Simulation summary

Within HSE06, Cs3Hg2SnBi (space group P21/m) is found to have a calculated Eg (direct) of 0.91 eV and a calculated energy gap including spin-orbit interaction of 0.90 eV.
orthorhombic LaFeSnO5 (space group P2_12_12_1, no. 19) was studied in r2SCAN+U+rVV10, where its calculated Eg (direct) equals 2.72 eV.
Within HSE06, NdVSbO (space group P4/nmm) (remark: 4f levels left out) is found to have a calculated Eg (direct) of 0.18 eV.
Within r2SCANh, Cs4In4Si4O15 (space group P1) is found to have a calculated Eg (direct) of 3.13 eV and a theoretical density of 4.84 g/cm³.
orthorhombic BaVS3 (space group Cmcm, no. 63) was studied in r2SCAN+U+rVV10, where its calculated Eg (direct) equals 1.27 eV.
Within r²SCAN, orthorhombic BaZn4O5 (space group Cmc2_1, no. 36) is found to have a calculated Eg (direct) of 1.76 eV.
monoclinic Li6Mn2O5F3 (space group Cc, no. 9) was studied in HSE06, where its calculated Eg (direct) equals 2.81 eV, its theoretical density equals 3.54 g/cm³ and its decomposition energy (negative if stable) equals 65 meV per atom.
orthorhombic MgAlBO4 (space group Pnma, no. 62) was studied in HSE06, where its calculated Eg (direct) equals 8.44 eV.
monoclinic Ti2VO5 (space group C2/c, no. 15) was studied in r2SCAN+U, where its calculated Eg (direct) equals 0.63 eV.
Within r2SCAN+rVV10, monoclinic YRuO6Cl (space group Pc, no. 7) is found to have a calculated Eg (direct) of 0.26 eV.
monoclinic Ba2MnF7 (space group C2/c, no. 15) was studied in r2SCAN+U, where its calculated Eg (direct) equals 2.67 eV.
monoclinic MnFeF6 (space group C2/c, no. 15) was studied in r2SCAN+U, where its calculated Eg (direct) equals 1.26 eV.
AlNbMoO7 (space group P41) was studied in r2SCAN+rVV10, where its calculated Eg (direct) equals 2.53 eV.
Ca2Sb2O7 (space group Fd-3m) was studied in HSE06, where its calculated Eg (direct) equals 1.44 eV.
Within HSE06, SrSiO3 (space group Pm-3m) is found to have a calculated Eg (direct) of 5.41 eV.
defect chalcopyrite CdGa2Se4 was studied in HSE06, where its calculated Eg (direct) equals 2.44 eV and its calculated energy gap including spin-orbit interaction equals 2.29 eV. Experimentally, it has a smallest direct gap of 2.32 eV (thiogallate, 300 K, allowed transition, optical) and a band gap of 2.43 eV.
triclinic CuIn3Te5 (space group P1, no. 1) was studied in r2SCAN+rVV10, where its calculated Eg (direct) equals 0.79 eV.
pyrochlore Tb2Ru2O7 was studied in HSE06 (remark: 4f levels left out), where its calculated Eg (direct) equals 1.78 eV and its calculated energy gap including spin-orbit interaction equals 1.57 eV.
orthorhombic Mg2SiO4 (space group Pbam, no. 55) was studied in HSE06, where its calculated Eg (direct) equals 6.53 eV. In experiments on Mg2SiO4 (forsterite, Pnma), the band gap is 8.4 eV (single crystal).
orthorhombic Fe2GeO5 (space group Pnnm, no. 58) was studied in HSE06, where its calculated Eg (direct) equals 3.09 eV, its theoretical density equals 4.30 g/cm³ and its decomposition energy (negative if stable) equals -7 meV per atom.
Within HSE06, rhombohedral Hg3P2I2 (space group R-3m, no. 166) is found to have a calculated Eg (direct) of 1.99 eV and a calculated energy gap including spin-orbit interaction of 1.80 eV.
Within r2SCAN+rVV10, triclinic BiMoSbSe5 (space group P-1, no. 2) is found to have a calculated Eg (direct) of 0.77 eV.
Within HSE06, monoclinic K2CoO3 (space group C2/m, no. 12) is found to have a calculated Eg (direct) of 3.09 eV.
Within HSE06, NH4CrCl3 (space group Pnma) is found to have a calculated Eg (direct) of 1.28 eV.
orthorhombic Mg3WP4 (space group Pca2_1, no. 29) was studied in r2SCAN+rVV10, where its calculated Eg (direct) equals 1.07 eV.
Within r2SCAN+U, triclinic TlRuO4 (space group P-1, no. 2) is found to have a calculated Eg (direct) of 0.67 eV.
Within HSE06, rhombohedral B9C3F15 (space group R-3, no. 148) is found to have a calculated Eg (direct) of 6.92 eV.
monoclinic CuFe(CO3)2 (space group P2_1/c, no. 14) was studied in r2SCAN+U+rVV10, where its calculated Eg (direct) equals 0.82 eV.
Within HSE06, Tl2YAuS3 (space group C2/c) is found to have a calculated Eg (direct) of 0.91 eV and a calculated energy gap including spin-orbit interaction of 0.66 eV.
Within HSE06, monoclinic LiBe4In4Al5Si6N20 (space group Pc, no. 7) is found to have a calculated Eg (direct) of 4.61 eV and a decomposition energy (negative if stable) of 69 meV per atom.
tetragonal CuFeO2 (space group I4_1/a, no. 88) was studied in HSE06, where its calculated Eg (direct) equals 2.66 eV, its theoretical density equals 4.24 g/cm³ and its decomposition energy (negative if stable) equals 55 meV per atom. Experiment gives CuFeO2 (delafossite, R-3m) a density of 5.52 g/cm³ (synthetic).
Lu2CuFeO5 (space group P31m) was studied in r2SCAN+U, where its calculated Eg (direct) equals 1.51 eV.